DFT results

Crystal; Space group; Case; Theory; Remark; Result; observed
CdNbNi2; P4/mmm, No. 123; -; r2SCAN+rVV10; -; theoretical electronic band gap 0.00 eV; -
MgTiAuCu; F-43m, No. 216; -; EAM (force field); -; average volume per atom 17.3 Å³/atom; -
MgScIrPt; P4mm, No. 99; -; GGA-PBEsol; -; "bulk resistivity × MFP, basal plane 34.11 10⁻¹⁶ Ω m²; ρλ along the c-axis 19.21 10⁻¹⁶ Ω m²; Poisson's ratio νH in the Hill approximation 0.331"; -
Li2Au2TiS4; I-42m, No. 121; -; GGA-PBEsol; -; "elastic modulus C33 33.45 GPa; elastic modulus C44 7.57 GPa; maximum phonon frequency at Γ (simulation cell) 415.3 1/cm; Poisson's ratio νH in the Hill approximation 0.320; longitudinal wave velocity of the polycrystalline aggregate 3.300 km s⁻¹; polycrystalline shear wave velocity 1.697 km s⁻¹"; -
molybdenum triboride; R-3m, No. 166; +0.8% isotropic strain within the (0001) plane; HSE06 hybrid DFT; without LO-TO splitting; ω_max(Γ) 953 1/cm; -
spinel CdIn2O4; Fd-3m; -2% biaxial strain in the (110) plane; GGA-PBEsol; -; average volume per atom 13.6 Å³/atom; unstrained CdIn2O4 (Fd-3m): volume = 13.75 Å³/atom (diffraction)
CaPd2Sn; R-3m; -; GGA-PBEsol; -; "average DOS within approximately ±0.2 eV of the Fermi level 0.499 states/eV per atom; mean Fermi speed 6.939 10⁵ m/s; Hill-averaged shear modulus GH 30.56 GPa; Young's modulus (Voigt–Reuss–Hill average) 76.22 GPa; elastic modulus C11 167.2 GPa; elastic modulus C12 79.69 GPa"; -
Li2GeSe3; Imm2, No. 44; +2% isotropic strain within the (001) plane; PBEsol+D3; -; theoretical electronic band gap 0.59 eV; -
BaPb2F6; Immm, No. 71; -; SevenNet-0 (machine-learned potential); -; incompressibility 59 GPa; -
MgYPd2; P4/mmm, No. 123; -; r2SCAN+rVV10; -; formation energy from the elements -0.78 eV per atom; -
MgSiAsP; I212121; -; DFT-LDA; -; CBM effective mass 0.32 mₑ; -
InGaPSb; Pm; -; HSE06 hybrid DFT; -; formation energy from the elements -0.25 eV per atom; -
zirconium tritelluride; P21/m, No. 11; -; HSE06+D3(BJ); -; average DOS within approximately ±0.4 eV of the Fermi level 0.188 states/eV per atom; -
ordered CuIn0.5Al0.5S2; I-4, No. 82; -; HISS; -; average volume per atom 19.9 Å³/atom; -
CdInPSe; R3m; -; evGW0@r2SCAN; -; theoretical electronic band gap 1.36 eV; -
RhCdIn; Imma, No. 74; -; r2SCAN+rVV10; -; formation energy from the elements -0.34 eV per atom; -
Ga3AlN3Sb; Cm, No. 8; +1.2% isotropic strain within the (001) plane; r2SCAN+D4; -; average volume per atom 14.5 Å³/atom; -
W3Ge4Si2; C222, No. 21; -; r2SCAN meta-GGA; -; average DOS within approximately ±0.2 eV of the Fermi level 0.160 states/eV per atom; -
CaMn2Sb2; P21/m; -; optB86b-vdW; -; net spin moment 0.93 Bohr magnetons per atom; -
Ru3Ga; Fm-3m; on the lattice of Fe3Ga; DFT-LDA; without LO-TO splitting; ω_max(Γ) 341 1/cm; -
Ge5Si; P3m1, No. 156; uniaxially strained by +0.8% along [0001]; HSE06 hybrid DFT; -; theoretical electronic band gap 0.97 eV; -
ordered Zr0.2Ti0.8C; I4/m, No. 87; keeping the TaTi4C5 lattice; GGA-PBEsol; -; "ρab (phonon-limited, 300 K) 13.46 uOhm cm; phonon-induced electrical resistivity in the c direction at 300 K 13.56 uOhm cm; electron-phonon interaction constant lambda 0.193; 300 K electron mean free path 21.90 nm"; -
BeZn2CdS4; P-42m, No. 111; -; GLLB-SC; -; CBM effective mass 0.24 mₑ; -
BaSr3ZnAu; Pmm2, No. 25; -; HSE06 hybrid DFT; doubtful: it relaxed to a cell whose proportions differ from the given one's by over 8%; "average DOS within approximately ±0.4 eV of the Fermi level 0.947 states/eV per atom; maximum phonon frequency at Γ (simulation cell) 119.0 1/cm; mixing enthalpy with respect to P4/mmm Sr4ZnAu and P4/mmm Ba4ZnAu -2.889 meV per atom"; -
SrMoF6; C2/m; -0.75% biaxial strain in the (100) plane; HSE03; -; net spin moment 0.25 Bohr magnetons per atom; -
Ca4BiSe2I; I4/mmm, No. 139; -; HSE06 hybrid DFT; doubtful; direction-averaged hole mass mh (harmonic mean) 0.445 mₑ; -
TiSi2C3; P3m1, No. 156; at 10 GPa; evGW0@r2SCAN; -; theoretical electronic band gap 1.77 eV; -
YGaAs2; P-4m2; -; AM05; -; lowest zone-center optical phonon frequency (negative if imaginary) 44.27 1/cm; -
ordered BaMgSi0.5Ge0.5; Pmc21, No. 26; -; GGA-PBEsol; -; "Hill-averaged shear modulus GH 24.34 GPa; Young's modulus (Voigt–Reuss–Hill average) 59.92 GPa; Poisson's ratio νH in the Hill approximation 0.231; longitudinal wave velocity of the polycrystalline aggregate 3.997 km s⁻¹; polycrystalline shear wave velocity 2.365 km s⁻¹; ΘD (elastic) 260.1 K"; -
CaTa2O6; C2/m; -; evGW0@r2SCAN; -; theoretical electronic band gap 6.70 eV; CaTa2O6 (phase not stated): band gap = 4.0 eV
KZnHgAlS4; C2; -; r2SCAN+D3(BJ)+SOC; -; direction-averaged hole mass mh (harmonic mean) 1.495 mₑ; -
Cd4SnTe5; I4/mmm; -; r2SCAN meta-GGA; without LO-TO splitting; ω_max(Γ) 124 1/cm; -